compound, space group, system, theory, remark, result, lab value
monoclinic HfTeSe, "C2/m, #12", -, r²SCAN+rVV10, -, mass per unit volume 7.53 g/cm^3; decomposition energy (negative if stable) 4 meV/atom; energy of cohesion 5.22 eV/atom, -
rhombohedral Tl₂AgGaF₆, "R3̄, #148", -, DFT-HSE06, -, theoretical minimum direct band gap 4.76 eV, -
tetragonal BaAl₂Ge₄, "I4/mmm, #139", -, DFT-r2SCAN, -, theoretical energy band gap 0.00 eV, -
monoclinic Tl₂PdF₄, "C2/m, #12", -, DFT-r2SCAN, -, mass per unit volume 7.34 g/cm^3; decomposition energy (negative if stable) 13 meV/atom, -
zinc-blende ZnS, F-43m, -, r²SCANh, -, formation enthalpy -1.03 eV/atom, "formation enthalpy = -206 kJ/mol (sphalerite, 298 K)"
monoclinic Rb₃Co₂O₅, "Cm, #8", -, r²SCAN+U, the magnetic order is undecided, net magnetic moment μ 0.10 Bohr magnetons per atom, -
tetragonal Rb₂FeCl₅, "P4/mmm, #123", -, r²SCAN+U, -, atomic volume 30.8 Å3/atom, -
hexagonal Mg₂TeSe, "P6̄m2, #187", -, DFT-r2SCAN, -, formation enthalpy -1.18 eV/atom, -
TlPdBr3, Cmcm, transition: Néel, "r²SCAN linear response, mean field", -, mean-field Néel temperature T_N from linear-response theory 421 K, -
rhombohedral AgAsF₆, "R3̄m, #166", -, DD-r²SCANH with spin-orbit coupling, -, lowest direct band-to-band transition energy minus band gap in DD-r2SCANH 0.01 eV, -
monoclinic Mn₂Sn₃, "C2/m, #12", -, DFT-r2SCAN, -, formation enthalpy 0.04 eV/atom, -
orthorhombic HfIrSi, "Pnma, #62", -, DFT-r2SCAN, -, mass per unit volume 14.07 g/cm^3; decomposition energy (negative if stable) -116 meV/atom; energy of cohesion 7.21 eV/atom; electronic density of states at the Fermi level N(E_F) 0.58 per eV per atom, -
Fe3Si2, Pnma, -, DFT-r2SCAN, -, net magnetic moment μ 1.30 Bohr magnetons per atom, -
orthorhombic NaBiTi₂O₆, "Pmc2₁, #26", -, an optimally tuned hybrid (PBE-based), -, SR exact-exchange weight from optimal tuning 19.1 %; spread of the Wannier function used for tuning 1.60 Å², -
tetragonal Tl₂HgGeS₄, "I4̄2m, #121", -, HSE06+D3, -, atomic volume 23.8 Å3/atom, -
monoclinic CoAlO₃, "C2/m, #12", -, r²SCAN+U, -, mass per unit volume 4.77 g/cm^3; decomposition energy (negative if stable) 87 meV/atom, -
monoclinic In₄GaP₅, "P2₁, #4", -, DFT-HSE06, -, theoretical energy band gap 1.64 eV, "Ga0.2In0.8P (alloy, F-43m): band gap = 1.54 eV (single crystal, 300 K, direct, absorption)"
rhombohedral MnF₃, "R3̄, #148", -, r²SCAN+U+rVV10, -, formation enthalpy -2.75 eV/atom, MnF3 (C2/c): formation enthalpy = -261 kcal/mol (298.15 K)
monoclinic La₂ZrTiO₆, "P2₁/c, #14", -, DFT-r2SCAN, -, formation enthalpy -3.51 eV/atom, -
PtGaAl, F-43m, -, DFT-r2SCAN, -, net magnetic moment μ 0.00 Bohr magnetons per atom, -
cubic UIr, "I2₁3, #199", -, DFT-r2SCAN, -, net magnetic moment μ 0.00 Bohr magnetons per atom, UIr (P21): net moment = 0.25 μB/atom
tetragonal CmB₂C₂, "P4/mbm, #127", -, DFT-r2SCAN, -, formation enthalpy -0.45 eV/atom, -
cubic Fe₂O, "Pn3̄m, #224", -, DFT-PBE, -, net magnetic moment μ 1.99 Bohr magnetons per atom, -
12R-Ba₄CeMn₃O₁₂, -, -, DFT-PBE, -, net magnetic moment μ 0.00 Bohr magnetons per atom, -
orthorhombic KAgO₂, "Pmmm, #47", -, r²SCAN+rVV10, -, atomic volume 15.2 Å3/atom, -
orthorhombic Cs₂TiO₃, "Cmcm, #63", -, DFT-PBE, -, atomic volume 24.2 Å3/atom, -
CaFe2Si2, I4/mmm, -, DFT-r2SCAN, -, G 56 GPa; E 143 GPa, -
orthorhombic InIr₃S₅, "Pmn2₁, #31", -, DFT-r2SCAN, -, net magnetic moment μ 0.00 Bohr magnetons per atom, -
hexagonal TlFeO₃, "P6₃/mmc, #194", -, DFT-r2SCAN, -, net magnetic moment μ 0.00 Bohr magnetons per atom, -
Cs2TlVF6, Fm-3m, bands: r2scan, constrained RPA (on r²SCAN's bands without spin), -, partially screened Coulomb interaction U of the frontier d bands (cRPA) 6.3 eV; Hund's exchange J_H of the frontier d bands from constrained RPA 0.51 eV; U/W for the frontier d manifold in the constrained random-phase approximation 78.86; ratio of the intersite electron-transfer energy cost to the hopping-induced orbital broadening 59.08, -
HgTl2O, R-3m, -, HSE06+D3, -, net magnetic moment μ 0.00 Bohr magnetons per atom, -
monoclinic TlMnSe₂, "C2/m, #12", -, DFT-r2SCAN, -, atomic volume 28.2 Å3/atom, -